## rhombohedral BGa3InSb5 (R3m)
SCAN results
density of states within about 0.2 eV of the Fermi level: 0.061 states/eV per atom

## Tl2TeSeO6F2 (Pm)
r²SCAN results
formation energy: -1.1 eV per atom

## rhombohedral ordered Sr0.5Ca0.5BiO3 (R3)
N12 results
static dielectric constant: 20

## tetragonal In2NiPdTi2Zn2 (P-4m2)
BEEF-vdW results
formation energy: -0.2 eV per atom

## orthorhombic BaTe4Tl2 (Cccm)
r²SCAN-L results
volume: 40 Å³ per atom

## tetragonal AgF8LuSr2 (I4/mmm)
DD-RSH-CAM results
calculated band gap: 9.0 eV

## orthorhombic gallium phosphate (GaPO4) (C2221)
LDA results
calculated band gap: 4.7 eV
measured: GaPO4 (P3121): band gap = 7.1 eV

## trigonal F2O6P2Ti (P-3m1)
HLE17 results
calculated band gap: 2.4 eV

## cubic CdIrNiZr (F-43m)
HSE06 results
density of states within about 0.2 eV of the Fermi level: 0.515 states/eV per atom
mean Fermi velocity: 5.533 10⁵ m/s
elastic constant C11: 145.6 GPa
elastic constant C12: 184.3 GPa
elastic constant C44: 73.71 GPa

## rhombohedral ordered RhBiSe0.75S0.25 (R3), -0.8% uniaxial strain parallel to [11-20]
GGA-PBEsol results
volume: 20 Å³ per atom

## Ba2RuAlO6 (Fm-3m), +4.5% shear strain between [110] and [001]
SevenNet-l3i5 (machine-learned potential) results
remark: not the ground state
lowest optical phonon at the zone centre (negative if imaginary): 123.9 cm⁻¹

## tetragonal InOY2Zr (P4/mmm)
r²SCAN results
resistivity times mean free path, ρλ (along c): 24.29 10⁻¹⁶ Ω m²

## LaRhSi (P4/nmm)
r²SCAN results
remark: doubtful: it relaxed to a cell whose proportions differ from the given one's by over 8%; without LO-TO splitting
highest zone-center phonon frequency: 332 cm⁻¹

## In3BO3 (P63/m)
GGA-PBEsol results
volume: 17 Å³ per atom

## rhombohedral BiO6SbSr2 (R-3)
evGW0@r²SCAN results
calculated smallest direct gap: 4.566 eV

## tetragonal AlIn2Mg (I-4m2), +3% biaxial strain parallel to (001)
GGA-PBEsol results
density of states within about 0.2 eV of the Fermi level: 0.405 states/eV per atom
mean Fermi velocity: 12.18 10⁵ m/s
mean in-plane stress, positive in tension: 0.848 GPa

## tetragonal Al5AsBi2P2 (I-4m2)
GGA-PBEsol results
elastic constant C33: 89.57 GPa
elastic constant C44: 38.67 GPa
Poisson's ratio (Hill average): 0.283
longitudinal speed of sound in a polycrystal: 4.811 km/s
transverse speed of sound in a polycrystal: 2.647 km/s
elastic Debye temperature: 300.3 K

## triclinic Au2BaS3SeSi (P1)
r²SCAN results
static dielectric constant: 12

## SrYIr4 (F-43m), on the lattice of CaYIr4
HSE06 results
calculated band gap: 0.0 eV

## Pd5Hg (Cmmm), on the lattice of Pd5Zn
GGA-PBEsol results
density of states within about 0.2 eV of the Fermi level: 1.122 states/eV per atom

## MgCd4S2Se3 (Imm2), -3% biaxial strain in the (001) plane
r²SCAN0 results
calculated band gap: 2.9 eV

## triclinic ordered SrSe0.5S2.5 (P1)
r²SCAN results
density: 3.350 g/cm³
mean distance to the nearest neighbour: 2.368 Å
lattice constant a: 5.240 Å
lattice constant b: 5.591 Å
lattice constant c: 7.050 Å
mean distance from Se to its nearest neighbour: 2.228 Å

## tetragonal PSiTa (P4/nmm)
r²SCAN results
resistivity times mean free path, ρλ (along c): 38.21 10⁻¹⁶ Ω m²

## trigonal AlHgIS (P3m1)
SOGGA results
remark: doubtful: differences from other cells or methods may come from unequal k-meshes, smearings or other settings
mean electronic relative permittivity: 6.477